ErNiSi3 (space group Cmmm), (010) surface / RPA, on RPBE's structures / adsorption energy of H in the RPA -0.60 eV / adsorption energy of CO in the RPA -0.75 eV / adsorption energy of H less that of CO in the RPA 0.15 eV
orthorhombic SrCaSi (space group Pnma) / r2SCAN / volume 30.2 Å³ per atom; vs expt.: volume = 30.63 Å³/atom (diffraction)
orthorhombic Nb3VO8 (space group Cmmm) / r2SCAN+U / largest atomic moment 1.94 μB / magnetisation 0.00 T / lead of parallel spins over the best other order -32 meV per magnetic atom
cubic Mg3N2 (space group Ia-3) / r2SCAN / density-of-states mass of the electrons 0.22 mₑ / density-of-states mass of the holes 15.64 mₑ / electrons' least distance to the next band, among the states near their edge 1.06 eV / electron mass in the lightest direction 0.22 mₑ / electron mass in the heaviest direction 0.22 mₑ / distance from the electrons' edge to the other spin's 0.00 eV
cubic Ca6HfO8 (space group Fm-3m) / HSE06 / calculated least direct gap 5.85 eV / calculated band gap with spin-orbit coupling 5.79 eV
iridarsenite (IrAs2), (010) face / r2SCAN / surface energy 1.50 J/m²
triclinic Rb3SiO3(NH2) (space group P-1) / HSE06 / calculated band gap 4.87 eV
orthorhombic HfCoSi (space group Pnma) / r2SCAN / volume 14.3 Å³ per atom
(010) orthorhombic InBF4 surface (space group Pnma) / r2SCAN+rVV10 / surface energy 0.19 J/m²
(10-11) hexagonal ScHfN2 surface (space group P63/mmc) / r2SCAN+rVV10 / surface energy 2.41 J/m²
tetragonal MnAl2 (space group P4/mmm) / r2SCAN / largest atomic moment 2.35 μB / magnetisation 0.00 T / size of the spin polarisation at Fermi level 0.00 % / lead of parallel spins over the best other order -41 meV per magnetic atom
(001) tetragonal Ni4PdPt3 surface (space group P4mm) / r2SCAN (remark: on the Pd side of (001), next to Pd) / barrier to splitting adsorbed H2 in r2SCAN 0.10 eV / energy of H2's fragments side by side in r2SCAN -0.62 eV / transition-state energy for splitting H2 in r2SCAN -0.10 eV